{"formula": "tetragonal NaZrHO2", "sg": "P4mm, No. 99", "xc": "r2SCAN+rVV10", "remark": "without LO-TO splitting", "highest-frequency Γ mode without LO–TO splitting [cm^-1]": 1492}
{"formula": "rhombohedral LiBe2(BO3)F2", "sg": "R32, No. 155", "xc": "r2SCAN+rVV10", "remark": "without LO-TO splitting", "highest-frequency Γ mode without LO–TO splitting [cm^-1]": 1314}
{"formula": "β-lanthanum pentaborate", "xc": "DFT-r2SCAN", "remark": "without LO-TO splitting", "highest-frequency Γ mode without LO–TO splitting [cm^-1]": 1453}
{"formula": "monoclinic silver thiocyanate", "sg": "C2/m, No. 12", "observed": "AgSCN (C2/c): highest zone-centre phonon 2150 cm⁻¹ (powder, Raman)", "xc": "r2SCAN+D4", "remark": "without LO-TO splitting", "highest-frequency Γ mode without LO–TO splitting [cm^-1]": 2193}
{"formula": "VO2F", "sg": "Cc", "xc": "DFT-r2SCAN", "remark": "without LO-TO splitting", "highest-frequency Γ mode without LO–TO splitting [cm^-1]": 1021}
{"formula": "RbKPdTe2", "sg": "Imm2", "xc": "r2SCAN+rVV10", "remark": "without LO-TO splitting", "highest-frequency Γ mode without LO–TO splitting [cm^-1]": 196}
{"formula": "alpha-gallium phosphate", "sg": "P3121, No. 152", "xc": "DFT-r2SCAN", "remark": "without LO-TO splitting", "highest-frequency Γ mode without LO–TO splitting [cm^-1]": 1187}
{"formula": "trigonal SrMg2Cl6 (strontium magnesium chloride)", "sg": "P-31m, No. 162", "xc": "r2SCAN+rVV10", "remark": "without LO-TO splitting", "highest-frequency Γ mode without LO–TO splitting [cm^-1]": 308}
{"formula": "rhombohedral Sr3W2O9 (strontium tungsten oxide)", "sg": "R-3c, No. 167", "xc": "DFT-r2SCAN", "remark": "without LO-TO splitting", "highest-frequency Γ mode without LO–TO splitting [cm^-1]": 881}
{"formula": "rhombohedral sodium tantalate", "sg": "R3m, No. 160", "xc": "DFT-r2SCAN", "remark": "without LO-TO splitting", "highest-frequency Γ mode without LO–TO splitting [cm^-1]": 609}
{"formula": "LiBe3AlS5", "sg": "P1", "xc": "DFT-r2SCAN", "remark": "without LO-TO splitting", "highest-frequency Γ mode without LO–TO splitting [cm^-1]": 592}
{"formula": "trigonal Li3BiBr3Cl3", "sg": "P31m, No. 157", "xc": "DFT-r2SCAN", "remark": "without LO-TO splitting", "highest-frequency Γ mode without LO–TO splitting [cm^-1]": 348}
{"formula": "orthorhombic CsHgScTe3 (cesium mercury scandium telluride)", "sg": "Cmcm, No. 63", "xc": "DFT-r2SCAN", "remark": "without LO-TO splitting", "highest-frequency Γ mode without LO–TO splitting [cm^-1]": 214}
{"formula": "trigonal CaAs2O6", "sg": "P-31m, No. 162", "xc": "r2SCAN+rVV10", "remark": "without LO-TO splitting", "highest-frequency Γ mode without LO–TO splitting [cm^-1]": 763}
{"formula": "trigonal Th2N2S", "sg": "P-3m1, No. 164", "xc": "DFT-r2SCAN", "remark": "without LO-TO splitting", "highest-frequency Γ mode without LO–TO splitting [cm^-1]": 504}
{"formula": "monoclinic lithium hafnate", "sg": "C2/c, No. 15", "xc": "DFT-HSE06", "remark": "without LO-TO splitting", "highest-frequency Γ mode without LO–TO splitting [cm^-1]": 763}
{"formula": "InF3", "sg": "R-3c", "xc": "DFT-HSE06", "remark": "without LO-TO splitting", "highest-frequency Γ mode without LO–TO splitting [cm^-1]": 618}
{"formula": "skippenite (Bi2TeSe2)", "observed": "highest zone-centre phonon 159 cm⁻¹ (rhombohedral tetradymite-type, 300 K, polarised micro-Raman)", "xc": "r2SCAN+rVV10", "remark": "without LO-TO splitting", "highest-frequency Γ mode without LO–TO splitting [cm^-1]": 171}
{"formula": "monoclinic Sr2YVO6 (strontium yttrium vanadium oxide)", "sg": "P21/c, No. 14", "xc": "DFT-r2SCAN", "remark": "without LO-TO splitting", "highest-frequency Γ mode without LO–TO splitting [cm^-1]": 780}
{"formula": "rhombohedral lead hafnate", "sg": "R3c, No. 161", "xc": "DFT-r2SCAN", "remark": "without LO-TO splitting", "highest-frequency Γ mode without LO–TO splitting [cm^-1]": 807}
{"formula": "hexagonal Tb3CuSnSe7 (terbium copper tin selenide)", "sg": "P63, No. 173", "xc": "DFT-r2SCAN", "remark": "without LO-TO splitting", "highest-frequency Γ mode without LO–TO splitting [cm^-1]": 259}
{"formula": "tetragonal Li2PbSnS4 (lithium lead tin sulfide)", "sg": "I-42m, No. 121", "xc": "DFT-r2SCAN", "remark": "without LO-TO splitting", "highest-frequency Γ mode without LO–TO splitting [cm^-1]": 369}
{"formula": "K2TlSb", "sg": "Fm-3m", "xc": "DFT-HSE06", "remark": "without LO-TO splitting", "highest-frequency Γ mode without LO–TO splitting [cm^-1]": 128}
{"formula": "monoclinic Cu2HfTe3 (copper hafnium telluride)", "sg": "C2/m, No. 12", "xc": "DFT-r2SCAN", "remark": "without LO-TO splitting", "highest-frequency Γ mode without LO–TO splitting [cm^-1]": 207}
{"formula": "orthorhombic LaCuGeTe2Se", "sg": "Cmcm, No. 63", "xc": "r2SCAN+rVV10", "remark": "without LO-TO splitting", "highest-frequency Γ mode without LO–TO splitting [cm^-1]": 167}
{"formula": "monoclinic magnesium fluoride", "sg": "C2/m, No. 12", "observed": "MgF2 (rutile, P42/mnm): highest zone-centre phonon 511.2 cm⁻¹ (single crystal, 300 K, Raman spectroscopy)", "xc": "r2SCAN+rVV10", "remark": "without LO-TO splitting", "highest-frequency Γ mode without LO–TO splitting [cm^-1]": 629}
{"formula": "monoclinic PtHf2N2Br4", "sg": "C2/m, No. 12", "xc": "r2SCAN+D4", "remark": "without LO-TO splitting", "highest-frequency Γ mode without LO–TO splitting [cm^-1]": 689}
{"formula": "hexagonal CaMg2Bi2 intermetallic", "sg": "P63/mmc, No. 194", "xc": "r2SCAN+rVV10", "remark": "without LO-TO splitting", "highest-frequency Γ mode without LO–TO splitting [cm^-1]": 241}
{"formula": "LiBe2F5", "sg": "P21", "xc": "r2SCAN+rVV10", "remark": "without LO-TO splitting", "highest-frequency Γ mode without LO–TO splitting [cm^-1]": 1032}
{"formula": "tetragonal holmium oxychloride", "sg": "P4/nmm, No. 129", "xc": "r2SCAN+D4", "remark": "without LO-TO splitting", "highest-frequency Γ mode without LO–TO splitting [cm^-1]": 547}
{"formula": "perovskite KCuF3", "sg": "I4/mcm", "xc": "PBEsol+U", "remark": "without LO-TO splitting", "highest-frequency Γ mode without LO–TO splitting [cm^-1]": 538}
{"formula": "monoclinic Rb2W4O13 (rubidium tungsten oxide)", "sg": "P2, No. 3", "xc": "DFT-r2SCAN", "remark": "without LO-TO splitting", "highest-frequency Γ mode without LO–TO splitting [cm^-1]": 976}